According to CHGNet 0.3.0 (machine-learned potential), MgCdZnO3 in P3m1 (-1.5% uniaxial strain parallel to [1-100]) has a V/N of 11.1 Å^3/atom.
As measured, unstrained SiC (P3m1) has a volume of 10.35 Å³/atom (diffraction). At the PET-OMat-S (machine-learned potential) level, 15R-SiC (under biaxial strain of -0.75% in the (0001) plane) shows a V/N of 10.3 Å^3/atom.
According to MACE-MPA-0 (machine-learned potential), CaCrMoO6 in P312 has a V/N of 13.0 Å^3/atom.
In experiments on Cs2SnCl6 (Fm-3m), the volume is 30.77 Å³/atom (diffraction). According to SCAN, vacancy-ordered double perovskite Cs2SnCl6 has a V/N of 31.0 Å^3/atom.